Calculated properties

Q: What does r²SCAN give for LuGeTeO6 (P312) (on the lattice of LaGeTeO6)?
A: The mean nearest-neighbour (NN) spacing is 2.014 Å and the ⟨d⟩ from the Lu site to its 6 NNs is 2.396 Å.

Task: estimate the PBEsol result for Ca2ScO3F (P4/nmm) (keeping the Sr2ScO3F lattice).
Answer: calculated min. direct gap 3.238 eV

Q: What does LAK give for Yb2O2S (P-3m1) (P = 3 GPa) (remark: 4f levels left out)?
A: The m_h* (harmonic average over directions) is 0.996 m_e.

Q: What does HSE06 give for Sr3TiGeO7 (I4mm)?
A: The CBM effective mass is 0.61 m_e.

Task: estimate the HSE06+BSE result for K2FeF5 (P4/mmm).
Answer: E_B of the lowest-lying direct exciton 2.335 eV and energy of the first bright exciton 3.287 eV

Q: What does HSE06 give for Mg4Ta2Pd3Ir3 (P4/mmm)?
A: The E_form is -0.61 eV atom⁻¹.

Task: estimate the N12 result for Ba2CaB2Se6 (C2/m).
Answer: m_h* (harmonic average over directions) 0.571 m_e

Q: What does vdW-DF2 give for Ti2V2SSe7 (P3m1)?
A: The net magnetization is 0.15 μB/atom.

Q: What does PBEsol give for LiScSeTe (R3m)?
A: The Hill shear modulus is 5.40 GPa, the Young's modulus E in the Hill approximation is 15.19 GPa, the C11 is 53.60 GPa, the C12 is 39.49 GPa and the C13 is 25.75 GPa.

Q: What does PBEsol give for Y2ScZn6Al6 (Fmmm) ([001] axis strained uniaxially by +2.4%)?
A: The average volume per atom is 17.7 Å³ per atom.

Task: estimate the HSE06 result for CoB (P-6m2) (keeping the RuB lattice).
Answer: net magnetization 0.72 μB/atom

Experimentally, unstrained TiSi (Pnma) has a band gap of 0 eV (metallic, no gap).
Q: What does SG4 give for TiSi (P4/mmm) (on the lattice of TiAl)?
A: The calculated E_gap is 0.00 eV.

Task: estimate the r²SCAN result for AuIn2 (Pnma) (under biaxial strain of -2% in the (010) plane).
Answer: distance from In to its farthest first-shell neighbor 3.582 Å and out-of-plane strain normal to (010) 3.091 %

Task: estimate the PBEsol result for LaAu2ZnSb (P4/nmm).
Answer: average volume per atom 22.0 Å³ per atom

Q: What does PBEsol give for Al5GaN5As (P1)?
A: The K_0 is 160 GPa.

Measurements on unstrained BeO (hexagonal, P63mc) find a refractive index of 1.72 (at 589 nm).
Task: estimate the PBEsol result for beta-BeO (biaxially strained by +3% in the (100) plane, cell otherwise fixed).
Answer: strong optical absorption onset E_onset at 10 μm⁻¹ 7.264 eV, reflectance R at λ = 589 nm 7.614 %, refractive index at 589 nm 1.762, imaginary part of the refractive index at 589 nm 0.000, refractive index at 193 nm 2.022 and imaginary part of the refractive index at 193 nm 0.003

Task: estimate the HLE16 result for Sc2TaNbN4O2 (Pm).
Answer: calculated min. direct gap 2.501 eV

Task: estimate the SCAN result for Ti2Mn4Al3 (P-3m1).
Answer: DOS within ~0.2 eV of E_F 0.367 states/eV per atom, spin polarization ratio near the Fermi energy -98.81 % and largest atomic spin magnetic moment 1.966 μ_B

Experiment gives WRh3 (P63/mmc) a volume of 14.00 Å³/atom (diffraction).
Q: What does r²SCAN give for WRh3 (P63/mmc)?
A: The average volume per atom is 14.0 Å³ per atom.

Task: estimate the HSEsol result for TiZrCr (Imma).
Answer: DOS within ~0.2 eV of E_F 0.917 states/eV per atom

Q: What does HSE06 give for In5AlN4P2 (P3m1)?
A: The calculated E_gap is 0.00 eV.

Task: estimate the rMS-RPBEl result for YCu2Al3 (P6/mmm) (remark: doubtful: it includes the strain energy of another functional's geometry).
Answer: E_form -0.45 eV atom⁻¹

Q: What does WC give for CrRh (Pmma) ([010], [001] shear strain component = +3.6%)?
A: The calculated E_gap is 0.00 eV.

Task: estimate the PBEsol result for Rb2UO4 (Cmmm) (remark: doubtful).
Answer: CBM effective mass 6.29 m_e